Calculated properties

Ga3AgAs2S2 (P-4m2, tetragonal) by HSE06 hybrid DFT => computed direct gap Eg^dir 1.18 eV, computed Eg^SOC 1.12 eV, ρ_calc 4.91 g/cm³, ΔE vs. competing phases 35 meV per atom
ordered Cd0.25Zn0.75O (P-4m2, tetragonal) by HSE06 hybrid DFT => computed direct gap Eg^dir 1.70 eV, ρ_calc 5.99 g/cm³, ΔE vs. competing phases 32 meV per atom; vs experiment: Cd0.25Zn0.75O (alloy, P63mc): band gap 2.46 eV (film, near-band-edge luminescence)